Sc2Al2Ge2C (space group #139) by r2SCAN meta-GGA → compression modulus 108 GPa
Sr2DyRuO6 (space group P21/c) by r2SCAN meta-GGA → compression modulus 152 GPa
LaIr3Pt2 (space group #191) by r2SCAN meta-GGA → compression modulus 226 GPa
BiCoS (space group #198) by r2SCAN meta-GGA → compression modulus 109 GPa
Ca6MgNi (space group #166) by r2SCAN meta-GGA → compression modulus 20 GPa
NbCoRh (space group Cmcm) by r2SCAN meta-GGA → compression modulus 210 GPa
β-bismuth triborate by r2SCAN meta-GGA → compression modulus 96 GPa; vs experimental value: BiB3O6 (C2): bulk modulus = 38 GPa (high-pressure powder XRD)
V3Ru2 (space group P4/mmm) by r2SCAN meta-GGA → compression modulus 247 GPa
Sc2GeTe4 (space group #12) by r2SCAN+rVV10 → compression modulus 43 GPa
AgHf4S8 (space group #216) by r2SCAN meta-GGA → compression modulus 65 GPa
Cd3Te2Se (space group #9) by r2SCAN+rVV10 → compression modulus 46 GPa
ScMgNi2 (space group #225) by r2SCAN meta-GGA → compression modulus 108 GPa